HSE06@PBE predicts that N4 Zr3 in I4̄3d, #220 has a theoretical energy band gap of 2.7 eV. In the lab, N4 Zr3 (phase not stated) shows a band gap of 2.2 eV (approximate value). LDA gives ScInN2 in P4/mmm (+1% uniaxial strain along [110], other dimensions held) a theoretical energy band gap of 0.4 eV. LDA gives ordered AlP₀.₂₅As₀.₇₅ in P4̄3m, #215 a theoretical energy band gap of 1.3 eV. BLYP predicts that La3 Pt2 in R3̄, #148 has a theoretical energy band gap of 0.0 eV. HSE06 predicts that scheelite-type YAsO₄ has a theoretical energy band gap of 5.8 eV. PBEsol gives InGaAl2Se6 in Pm a theoretical energy band gap of 0.8 eV. LDA gives C1 Si5 Sn2 in Cmm2, #35 (-3% uniaxial strain along [100]) a theoretical energy band gap of 0.0 eV. PBE0 predicts that rock-salt NaBr in Fm-3m has a theoretical energy band gap of 6.0 eV. Experiment gives it a band gap of 7.1 eV. WC gives an ultrathin sheet of Cd1 F2 (+1% biaxial strain in its plane) a theoretical energy band gap of 3.8 eV. SCAN predicts that Hf1 Ni1 Si4 Ti2 in Pm, #6 (+1.5% biaxial strain in the (100) plane) has a theoretical energy band gap of 0.0 eV. HSE06@PBE predicts that Cs4CdPb3Br12 in Im-3m has a theoretical energy band gap of 2.2 eV. PBE predicts that NiAs-type PtBi in P63/mmc has a theoretical energy band gap of 0.0 eV. When it is measured, the band gap is 0 eV (B8_1, a metal, no gap).